{"formula": "TiHfIn", "sg": "P4/nmm, #129", "xc": "SG4", "density of states within about 0.2 eV of the Fermi energy [states/eV per atom]": 0.988}
{"formula": "In2B4PSb5", "sg": "P3m1, #156", "case": "+0.75% isotropic strain within the (0001) plane", "xc": "HSE", "computed bandgap energy [eV]": 0.0}
{"formula": "Y3PdNiCuSi3", "sg": "P-6, #174", "case": "+2.4% isotropic strain within the (0001) plane", "xc": "DFT-LDA", "density of states within about 0.2 eV of the Fermi energy [states/eV per atom]": 0.343}
{"formula": "InBi", "sg": "P4/nmm", "case": "+1.5% biaxial strain in the (100) plane", "xc": "PBEsol+D3(BJ)", "density of states within about 0.2 eV of the Fermi energy [states/eV per atom]": 0.282, "Fermi velocity averaged over the Fermi surface [10⁵ m/s]": 6.612}
{"formula": "TaNb2ZrS8", "sg": "P-6m2, #187", "xc": "r2SCAN+D3(BJ)", "density ρ [g cm⁻³]": 4.884, "average distance from each atom to its closest neighbor [Å]": 2.496, "cell length a [Å]": 3.383, "c lattice constant [Å]": 24.50, "⟨d⟩ from the Zr site to its 6 NNs [Å]": 2.532}
{"formula": "ZrSnSe2Te2", "sg": "P-3m1", "case": "-3% biaxial strain in the (0001) plane", "xc": "HSE06+D3(BJ)", "density of states within about 0.2 eV of the Fermi energy [states/eV per atom]": 0.209}
{"formula": "TaMo3Pt2Co2", "sg": "Fmm2, #42", "xc": "r²SCAN", "density of states within about 0.2 eV of the Fermi energy [states/eV per atom]": 0.549}
{"formula": "Mg2Ge2SbPAs2", "sg": "P1, #1", "xc": "SevenNet-0 (machine-learned potential)", "VRH shear modulus G [GPa]": 13.14, "Young's modulus E in the Hill approximation [GPa]": 35.97, "νH": 0.369, "longitudinal sound velocity vl (polycrystalline) [km s⁻¹]": 3.997, "isotropic aggregate VS [km s⁻¹]": 1.823, "Debye temperature ΘD from the average sound velocity [K]": 206.3}
{"formula": "CdMgSTe", "sg": "I-4m2", "case": "at 4 GPa", "xc": "HSE", "computed bandgap energy [eV]": 0.0}
{"formula": "delafossite LuAgO2", "xc": "HSE", "density ρ [g cm⁻³]": 8.195, "average distance from each atom to its closest neighbor [Å]": 2.112, "cell length a [Å]": 3.438, "c lattice constant [Å]": 18.69, "⟨d⟩ from the Ag site to its 2 NNs [Å]": 2.068, "experiment": "a = 3.409, c = 18.588 Å (powder XRD)"}
{"formula": "Ni3N", "sg": "P6322", "xc": "GGA-PBEsol", "density of states within about 0.2 eV of the Fermi energy [states/eV per atom]": 0.596}
{"formula": "Al3GaN3P", "sg": "Cm, #8", "xc": "GGA-PBEsol", "formation energy [eV/atom]": -0.9}
{"formula": "RhSeSO8", "sg": "Cm, #8", "case": "at 4 GPa", "xc": "HSE06+D3(BJ)", "net magnetization [Bohr magnetons per atom]": 0.1}
{"formula": "V6PdGa", "sg": "Pm-3, #200", "xc": "TM", "remark": "doubtful: the cell isn't fully relaxed", "cell volume per atom [A^3/atom]": 13}
{"formula": "CaSnCd2O4", "sg": "P1, #1", "xc": "GGA-PBEsol", "remark": "doubtful", "hole effective mass (harmonic mean over directions) [m₀]": 1.635}
{"formula": "C6H4Br2O2Se", "sg": "Pc", "case": "at 1 GPa", "xc": "rVV10", "remark": "doubtful", "electron effective mass [m₀]": 0.88}